Computed values

[AM05] GeSiSn₂ (space group R3m, rhombohedral): calculated band gap = 0.00 eV
[HSE06@PBE] (0 0 1)-oriented baddeleyite-type NOTa surface, film 5.1 angstroms in thickness: calculated band gap = 3.06 eV [experimental value: bulk NOTa (P21/c): band gap = 2.5 eV (approximate value)]
[HSE06@PBE] calcium magnesium metasilicate diopside: calculated band gap = 7.32 eV
[HSE06@PBE] GeN₄O₂Si₃ (space group P1, triclinic): calculated band gap = 5.82 eV
[HSE06] (1 1 0)-oriented zinc telluride surface, film 6.6 angstroms in thickness: calculated band gap = 2.44 eV [experimental value: bulk ZnTe (sphalerite, F-43m): band gap = 2.25 eV (at Γ)]
[GW (G0W0@PBE)] 3C-silicon carbide (space group F-43m, cubic): calculated band gap = 2.08 eV [experimental value: band gap = 2.36 eV (3C, 298 K)]
[PBE+D3(BJ)] In3GaTeSe3 (space group P3m1) (remark: doubtful: the gap is so narrow that the bands may be crossed or inverted): calculated band gap = 0.06 eV
[LDA] InN₃Sc₂ (space group I4/mmm, tetragonal): calculated band gap = 0.34 eV
[revPBE+D3(BJ)] GaIn₃N₄ (space group Pm, monoclinic) (remark: doubtful: so small a gap may close between the k-points): calculated band gap = 0.09 eV
[PBEsol] Co2Ni2AlIn3 (space group I4mm): calculated band gap = 0.00 eV
[PBEsol] (1 1 0)-oriented rock-salt scandium monosulfide surface, film 3.6 angstroms in thickness: calculated band gap = 0.00 eV [experimental value: bulk ScS (Fm-3m): band gap = 0 eV (a metal, no gap)]
[PBE0@PBE] BrCl₂Na₃ (space group I4/mmm, tetragonal): calculated band gap = 6.70 eV
[rev-vdW-DF2] titanium dioxide(B) (space group C2/m, monoclinic), (1 0 0)-oriented surface, film 5.9 angstroms in thickness: calculated band gap = 3.23 eV [experimental value: TiO2 (TiO2 (B), C2/m): band gap = 3.0 eV (n-type)]
[optB88-vdW] (1 0 0)-oriented TaW₅ surface (space group P2/m, monoclinic), film 5.5 angstroms in thickness: calculated band gap = 0.00 eV
[PBE+U] CoF₄Mn, (100)-oriented slab, film thickness ca. 10 Å, Miller indices {110} in the underlying tetragonal lattice, H substitution at the outermost F positions: calculated band gap = 0.45 eV
[GW (G0W0@PBE)] In2AlGaTe4 (space group P3m1): calculated band gap = 0.86 eV
[GLLB-SC] GaAl2PAs2 (space group P3m1), (11-20) surface, 7.9 Å film: calculated band gap = 2.18 eV
[PBE] AlNi, (110)-oriented slab, approximately 10 Å thick: calculated band gap = 0.00 eV
[LDA] PtS₂Se₂Sn (space group Pm, monoclinic): calculated band gap = 0.15 eV
[HSE06@PBE] 4H-cadmium iodide (space group P6₃mc, hexagonal), free-standing 2D crystal, 2-layer slab: calculated band gap = 3.15 eV [experimental value: bulk CdI2 (P63mc): band gap = 3.47 eV (an indirect gap, at an unstated temperature, from the absorption edge)]
[r2SCAN] cubic AgCl₆Rb₂Sb: calculated band gap = 1.57 eV
[HSE06@PBE] yttrium tantalate (space group F222, orthorhombic): calculated band gap = 4.33 eV [experimental value: YTaO4 (phase not stated): optical gap = 5.0 eV (luminescence excitation spectrum)]
[HSE06+D3(BJ)] Al4P3As (space group R3m), (11-20) surface, 5.9 Å film: calculated band gap = 1.04 eV
[LDA] N₃NbTi₂ (space group I4/mmm, tetragonal): calculated band gap = 0.00 eV